Calculated properties

Calculations on Si4Ge3C (space group P-43m) (-1% uniaxial strain along [111]) with PET-OMAD-S (machine-learned potential) yield an atomic volume of 17.8 Å3/atom.

Calculations on antimony selenide (space group Pnma, #62) (+1% uniaxial strain parallel to [010]) with PET-MAD-S 1.6+D3(BJ) (machine-learned potential) yield an atomic volume of 27.9 Å3/atom. In the lab, unstrained Sb2Se3 (Pnma) shows a volume of 27.09 Å³/atom (diffraction).

Calculations on Er4EuZn15 (space group R-3m, #166) with PBE+U yield an atomic volume of 19.4 Å3/atom.

Calculations on CuSn3O4 (space group P4mm, #99) (biaxially strained by +1% in the (001) plane) with rev-vdW-DF2 yield an atomic volume of 16.9 Å3/atom.

Calculations on m-hafnium oxide with DFT-r2SCAN yield an atomic volume of 11.5 Å3/atom. As measured, it has a volume of 11.53 Å³/atom (diffraction).

With PET-OMat-S (machine-learned potential), we obtain for Pd3Cu (space group Pmmm) an atomic volume of 14.5 Å3/atom.

Calculations on Al3GaN4 (space group Pm-3m) with revPBE yield an atomic volume of 8.9 Å3/atom.

With DFT-PBEsol, we obtain for NbCoCu (space group Imma, #74) an atomic volume of 12.8 Å3/atom.

Calculations on ZnCdW2O6 (space group R3) (at 10 GPa) with PET-MAD-S 1.6 (machine-learned potential) yield an atomic volume of 10.9 Å3/atom.

Calculations on CsAuSe (space group Cmcm, #63) with DFT-PBE yield an atomic volume of 40.3 Å3/atom. Measurements on it find a volume of 35.34 Å³/atom (diffraction).

With DFT (LDA), we obtain for CSi4 (space group R-3m, #166) an atomic volume of 15.3 Å3/atom.

With SevenNet-l3i5 (machine-learned potential), we obtain for MnFeCo3Ni3 (space group P-4m2, #115) (biaxially strained by -3% in the (001) plane) an atomic volume of 10.7 Å3/atom.

With WC, we obtain for Na2YTe2F (space group Cmmm) an atomic volume of 27.9 Å3/atom.

Calculations on Cd2SSe (space group P3m1, #156) (P3m1 ordering, 25% unlike pairs) with DFT-PBEsol yield an atomic volume of 26.5 Å3/atom.

Calculations on ZrSi (space group Cmmm) with DFT-PBE yield an atomic volume of 18.2 Å3/atom. In experiments on ZrSi (Cmcm), the volume is 17.49 Å³/atom (diffraction).

With DFT-r2SCAN, we obtain for Sc3AlB2N6 (space group Cm, #8) an atomic volume of 10.7 Å3/atom.